Computed values

When orthorhombic strontium dihydride in Pnma (using the BaH₂ cell parameters) is calculated with PBEsol+D3(BJ), the theoretical minimum direct band gap is 3.578 eV.
We ran r2SCAN on tetragonal GeSi₂Sn in P-4m2 (ε_biax = +1% in the (110) plane) and found that its theoretical minimum direct band gap is 0.404 eV.
When trigonal indium aluminum nitride In₂AlN₃ in P3m1 is calculated with PBEsol+D3, the theoretical minimum direct band gap is 0.394 eV.
We ran LDA on orthorhombic Br₅ClCs₂Pb₂ in Fmm2 (ε_biax = -1.6% in the (010) plane) and found that its theoretical minimum direct band gap is 1.425 eV.
We ran PBE+U on monoclinic titanium orthosilicate in Cc and found that its theoretical minimum direct band gap is 4.103 eV.
When B1 calcia (12 GPa) is calculated with HSE06@PBE, the theoretical minimum direct band gap is 5.973 eV. When CaO (NaCl type, Fm-3m) at ambient pressure is measured, the smallest direct gap is 6.88 eV (single crystal, 2 K, direct gap at X point).
When wurtzite gallium monophosphide in P6₃mc is calculated with LDA, the theoretical minimum direct band gap is 1.219 eV. When GaP (P63mc) is measured, the band gap is 2.19 eV (nanostructure, film, 10 K, photoluminescence excitation).
When cubic perovskite KMgF3 in Pm-3m is calculated with GW (G0W0 from PBE), the theoretical minimum direct band gap is 11.33 eV.